formula; space group; case; measured; method; remark; volume [Å³/atom]
Nb3Te2Se2; #176; random solid solution; -; r2SCAN+rVV10; -; 23.9
In0.267Ge0.733Te; #225; random solid solution; -; r2SCAN+rVV10; The cell didn't keep the structure that is given, since the atoms of one kind of site moved 0.13 Å together, so its values are those of a distorted form; 27.8
Bi0.25Y0.75F3; #62; random solid solution; -; r2SCAN; -; 12.3
ZrSnSeS3; #31; -; -; r2SCAN+rVV10; -; 24.2
In0.767Pb0.233Te; #225; random solid solution; -; r2SCAN+rVV10; -; 30.7
Tl2SrTiS4; Pmn21; -; -; r2SCAN+rVV10; -; 29.2
Pt0.5Pd0.5Si; #62; random solid solution; -; r2SCAN; -; 14.9
Rh0.5Al3.5C3; #166; random solid solution; -; r2SCAN; Its Rh was calculated without spin, though such an ion may have a moment. In our three tests the state with spin was the lower, so these values may be a wrong state's; 11.6
Ti2InC MAX phase; -; -; -; r2SCAN; -; 15.0
Zn0.25Ti0.75NiSb; #216; random solid solution; -; r2SCAN; -; 17.2
Mg2SnBr6; P-31m; -; -; r2SCAN+rVV10; -; 29.3
SrNb0.25Ti0.75O3; Pm-3m; random alloy; -; r2SCAN; -; 12.2
Cu2ZnSi0.25Ge0.75Te4; I-42m; random alloy; -; r2SCAN+rVV10; -; 26.6
molybdic oxide-II; -; -; MoO3 (Pnma): volume = 12.69 Å³/atom (diffraction); r2SCAN+rVV10; -; 12.3
Pt0.25Pd0.75Si; #62; random solid solution; -; r2SCAN; -; 14.8
Hg2SeS; #156; -; -; r2SCAN+rVV10; -; 27.3